Simulation summary

Crystal & Space group & System & Method & Result & experimental value \\
\hline
wurtzite-derived beryllium silicon nitride & - & - & DFT-HSE06 & computed minimum direct band gap 6.67 eV & - \\
GePY$_2$ & Cmcm, no. 63 & - & DFT-r2SCAN & volume 23.0 Å^3/atom & - \\
Ti3Co2Ga3 & P63/mcm & double counting: fixed, bands: pbesol, kelvin: 600 & PBEsol+DMFT at 600 K with a fixed double counting, paramagnetic & DMFT gap in the paramagnetic phase 0.0 eV; m*/m$_{band}$ (DMFT) 1.43; γ per formula unit (DMFT) 35.7 mJ/(mol K²); largest PM-state long-lived site magnetic moment along one axis calculated with DMFT 0.41 μ_B; largest instantaneous local magnetic moment along one axis from DMFT 1.653 μ_B & - \\
MgNa$_2$Sn & P6$_3$/mmc, no. 194 & - & DFT-r2SCAN & E$_f$ -0.29 eV/atom & - \\
AsGaY$_2$ & Cmcm, no. 63 & - & DFT-PBEsol & volume 23.7 Å^3/atom & - \\
Au$_2$Y & I4/mmm, no. 139 & - & DFT-r2SCAN & E$_f$ -0.92 eV/atom & formation enthalpy = -253.8 kJ/mol (high-temperature direct synthesis calorimetry) \\
Ti3SnO8 & P2 & (10-1) surface & r2SCAN+U+rVV10 & γ$_{surf}$ 1.92 J m⁻² & - \\
Ca2(O2)F2 & C2/m & - & r2SCAN+rVV10 & magnetization M 0.00 μB per atom & - \\